Computed values

crystal & space group & system & method & average volume per atom [Å^3/atom] & measured \\
\hline
tetragonal Cd₂Pt₃ & P4/m & - & r2SCAN meta-GGA & 16.6 & - \\
tetragonal Hf₃MgN₄ & I4/mmm & - & r2SCAN meta-GGA & 11.3 & - \\
monoclinic AsInTe₃ & P2₁/m & - & HSE06 hybrid DFT & 31.1 & - \\
tetragonal Mo₇Nb₃ & P4/mmm & - & r2SCAN meta-GGA & 16.3 & - \\
K2ZnSiTe4 & I-42m & - & HSE06 hybrid DFT & 32.5 & - \\
monoclinic Ba₂F₄MoO₃ & Cc & - & r2SCAN meta-GGA & 15.7 & - \\
TiGeSi & C2/c & - & r2SCAN meta-GGA & 14.9 & - \\
trigonal FZr₈ & P3̄m1 & spin-paired calculation & r2SCAN meta-GGA & 21.5 & - \\
triclinic FeMoO₇V & P1̄ & - & r2SCANh & 14.2 & volume 14.30 Å³/atom (153 K, diffraction) \\
tetragonal GeIn₂N₄Zn & I4̄2m & - & r2SCAN meta-GGA & 13.4 & - \\
triclinic Ag₁₈AuBi₅Se₁₈ & P1 & - & r2SCAN+rVV10 & 23.1 & - \\
hexagonal AlB₈NbTi₂ & P6/mmm & - & r2SCAN meta-GGA & 8.7 & - \\
triclinic AuGaS₅Zn₃ & P1 & - & r2SCAN+rVV10 & 20.0 & - \\
trigonal F₄₈K₈Li₈Pb₇Sn & P312 & - & PBE0 & 16.7 & - \\
hexagonal CeInPd₂ & P6₃/mmc & - & r2SCAN meta-GGA & 21.5 & volume 21.32 Å³/atom (diffraction) \\
monoclinic Ag₃GePd₆ & P2₁/m & - & r2SCAN meta-GGA & 15.7 & - \\
triclinic AgGe₂Te₃ & P1̄ & - & r2SCAN+rVV10 & 29.8 & - \\
CaLaMg & P4/nmm & - & r2SCAN+rVV10 & 33.9 & - \\
cubic CNi₃Zr₃ & Fd3̄m & - & r2SCAN meta-GGA & 14.5 & - \\
tetragonal AgFSSr & P4/nmm & - & r2SCAN+rVV10 & 18.5 & - \\
chalcopyrite-type CuN₂P & - & - & r2SCAN meta-GGA & 9.5 & - \\
cubic AlNd₄Ru & F4̄3m & - & r2SCAN+rVV10 & 27.2 & - \\
DyMgAg & P-62m & - & r2SCAN meta-GGA & 23.2 & - \\
tetragonal Pb₄Zr₃TiO₁₂ (PZT 75/25) & I4mm & - & r2SCAN meta-GGA & 14.2 & - \\